Pd5Ni2Sb (space group I4/mmm)
functional: PBEsol+DMFT
largest screened d-shell local moment in the paramagnetic phase: 0.733 μB
largest unscreened (instantaneous) d-shell local moment: 1.054 μB
mass enhancement m*/m: 5.176

VWS3Se (space group P3m1, no. 156), at 8 GPa
functional: r2SCAN+D3(BJ)
total magnetic moment per atom: 0.1 μB per atom

TiRu5CoAl5 (space group I-4m2, no. 119)
functional: rSCAN
remark: doubtful: it includes the strain energy of another functional's geometry
E_form: -0.7 eV per atom

Ca3Sn2GeF18 (space group R32, no. 155), on the lattice of Sr3Sn2GeF18
functional: r²SCAN
strong-absorption edge at α = 10 × 10⁴ cm⁻¹: 7.147 eV
reflectance at 589 nm: 2.755 %
n(589 nm): 1.398
optical constant k at λ = 589 nm: 0.000
n(193 nm): 1.575
optical constant k at λ = 193 nm: 0.007

C8H20Cl4Se2Sn (space group P21/c, no. 14), at 0.5 GPa
functional: r2SCAN+D3(BJ)-ATM
hole effective mass mh* harmonically averaged over directions: 2.826 m_e

RbBrCl2 (space group R-3m), +2% biaxial strain in the (0001) plane
functional: rMGGAC
remark: doubtful
hole effective mass mh* harmonically averaged over directions: 2.765 m_e

InAsS3Se (space group P1, no. 1), on the lattice of InPS3Se
functional: rSCAN
electron effective mass: 0.74 m_e

MgGeO3 ilmenite, +1% uniaxial strain along [0001], other dimensions held
functional: r²SCAN
hole effective mass mh* harmonically averaged over directions: 1.806 m_e
strain energy: 0.758 meV per atom
longitudinal stress in uniaxial tension (+) or compression (−): 3.069 GPa

GeSiO4 (space group I41md), +3% biaxial strain in the (001) plane
functional: BEEF-vdW
strain energy: 14.94 meV per atom
average of the two in-plane principal stresses (tension taken as positive): 8.603 GPa

SrMnCl4 (space group P2/m, no. 10), spins parallel
functional: r2SCAN+rVV10
maximum local spin moment: 4.545 μB

MgAl2O4 spinel (space group Fd-3m), -0.5% biaxial strain in the (110) plane
functional: r²SCAN
mean atomic volume: 9 A^3/atom
observed: unstrained MgAl2O4 (Fd-3m): volume 9.45 Å³/atom (diffraction)

ordered Mg0.25Hg0.5Zn0.25Te (space group P-4m2, no. 115), -1% uniaxial strain along [001]
functional: OFR2
calculated electronic band gap: 0.5 eV

RuCuCo (space group P3m1, no. 156)
functional: r²SCAN
remark: doubtful: it includes the strain energy of another functional's geometry
E_form: 0.2 eV per atom

LaCuGe (space group P-6m2, no. 187), on the lattice of UCuGe
functional: HSE
electronic DOS in a window of about ±0.2 eV centered on the Fermi energy: 0.354 states/eV per atom
mean magnitude of the group velocity on the Fermi surface: 3.982 10⁵ m/s

C28H16S2 (space group P21/c, no. 14), at 3 GPa
functional: r2SCAN+D3(BJ)
mean atomic volume: 9 A^3/atom
observed: C28H16S2 (P21/c) at ambient pressure: volume 10.14 Å³/atom (113 K, diffraction)

HgCoC4N4Se4 (space group I-4, no. 82), +0.8% biaxial strain in the (001) plane
functional: HISS
hole effective mass mh* harmonically averaged over directions: 2.536 m_e
maximum local spin moment: 2.623 μB

Fe4Co3Ni (space group I4/mmm)
functional: GGA-PBEsol
mean atomic volume: 11 A^3/atom

Ti6NiAs2 (space group P-62m, no. 189)
functional: vdW-DF2
remark: doubtful: it includes the strain energy of another functional's geometry
E_form: -0.5 eV per atom

CaAgBi2 (space group P4/nmm, no. 129)
functional: vdW-DF-cx
electronic DOS in a window of about ±0.2 eV centered on the Fermi energy: 0.487 states/eV per atom

Mg2CuAlTe4 (space group I-42m, no. 121)
functional: vdW-DF3-opt2
E_form: -0.6 eV per atom

FeCo5Pd (space group R3m, no. 160)
functional: PET-OMat-S (machine-learned potential)
incompressibility: 169 GPa

MoCo (space group Pmma, no. 51)
functional: HSE
electronic DOS in a window of about ±0.4 eV centered on the Fermi energy: 0.661 states/eV per atom

ordered FeCo2Si1.5Ge0.5 (space group Pmm2, no. 25), -2% uniaxial strain along [001]
functional: PET-OMat-S (machine-learned potential)
strain energy: 3.813 meV per atom
longitudinal stress in uniaxial tension (+) or compression (−): -5.161 GPa

AlWN3 (space group Pmc21, no. 26)
functional: PET-MAD-S 1.6 (machine-learned potential)
mean atomic volume: 12 A^3/atom